First-principles data

Formula	Space group	System	Method	Unit cell dimension a [Å]	Unit-cell parameter b [Å]	c-axis lattice parameter [Å]	ρ_calc [g/cm³]	Average nearest-neighbor distance ⟨d_NN⟩ [Å]	Shortest Al nearest-neighbour distance [Å]	expt.
orthorhombic Fe2AlB2	Cmmm	ε_biax = +1.6% in the (001) plane	DFT-PBEsol	2.941	11.17	2.757	5.875	2.016	2.307	Fe2AlB2 (Cmmm): a = 2.925, b = 11.033, c = 2.868 Å (neutron powder diffraction, on the paper's own axes)